When orthorhombic AuBiCl4 (Cmmm) is calculated with PBE+D3(BJ), the ρ is 5.269 g/cm³, the average nearest-neighbour interatomic distance is 2.680 Å, the unit-cell parameter a is 8.797 Å, the b lattice parameter is 9.789 Å, the c-axis length is 4.009 Å and the Cl-site bond distance averaged over the first neighbor shell is 2.692 Å.
When monoclinic GdBi3Fe4O12 (Pm) is calculated with PBE+U, the unit-cell parameter a is 5.461 Å, the b lattice parameter is 7.836 Å, the c-axis length is 5.708 Å and the conventional unit cell angle β is 90.10 deg.
We ran rigid-ion Morse (force field) on Sr2CaO3 (P-3m1) (-2.4% biaxial strain in the (0001) plane) and found that its average volume per atom is 15.4 Å³/atom.
We ran PBEsol on tetragonal La3RuAl2O9 (P4/mmm) and found that its DOS near EF (about ±0.4 eV) is 0.193 states/eV per atom.
When Heusler TiNi2In ((001)-plane biaxial strain: +1.5%, cell clamped out of plane) is calculated with MACE-MPA-0 (machine-learned potential), the E_strained − E_unstrained is 5.422 meV/atom and the average in-plane normal stress (+ tensile, − compressive) is 3.886 GPa.
We ran PBEsol on Co6TiSiGe5 (P6mm) (at 15 GPa) and found that its DOS near EF (about ±0.4 eV) is 0.702 states/eV per atom, its spin polarisation of the electronic states near the Fermi level is -0.62 % and its largest local spin magnetic moment μ_spin is 0.192 μB.
We ran HSE06@PBE on orthorhombic AgTlTe (Pnma) (-0.8% equibiaxial strain in (001)) and found that its calculated Eg (direct) is 1.190 eV.
We ran PBE on eta-AuSn4 (Ccce) (+0.8% equibiaxial strain in (010)) and found that its calculated bandgap is 0.00 eV.
We ran PBE on a two-dimensional structure of NiO (nickel(II) oxide) (-0.8% in-plane uniaxial strain perpendicular to the shortest lattice vector) and found that its magnetic moment is 0.58 μB/atom.
In the lab, Mg2SiO4 (Pnma) shows a volume of 10.31 Å³/atom (77 K, diffraction). We ran r2SCAN on trigonal Mg2SiO4 (magnesium orthosilicate) (P-3m1) (starting from the P-3m1 structure) and found that its average volume per atom is 10.4 Å³/atom.
When rhombohedral Li2MnV3O8 (R3m) (at a pressure of 2 GPa) is calculated with PBE (remark: doubtful: the gap is so narrow that the bands may be inverted), the average electron effective mass is 1.72 m₀.
We ran PBEsol on monoclinic ZrNb2PdSi4 (Pm) and found that its average volume per atom is 15.5 Å³/atom.
We ran PBEsol+D3(BJ) on orthorhombic Al2Se2ClBr (Pmm2) (-2.4% equibiaxial strain in (001)) and found that its E_strained − E_unstrained is 12.06 meV/atom and its average in-plane normal stress (+ tensile, − compressive) is -3.702 GPa.
When half-Heusler TaFeSb (F-43m) is calculated with PBE, the lowest optical phonon frequency at Γ (imaginary shown as negative) is 175.7 cm⁻¹, the direction-averaged optical dielectric constant is 21.43, the n_avg (long-wavelength limit, mean over directions) is 4.630 and the ne − no is 0.000.
When trigonal Al3Sb2As (P3m1) is calculated with LDA, the bulk modulus B0 is 61 GPa.
When orthorhombic Lu2CoRu5B4 (Cmmm) (-1% equibiaxial strain in (010)) is calculated with PET-OMAD-S (machine-learned potential), the E_strained − E_unstrained is 2.428 meV/atom and the average in-plane normal stress (+ tensile, − compressive) is -3.027 GPa.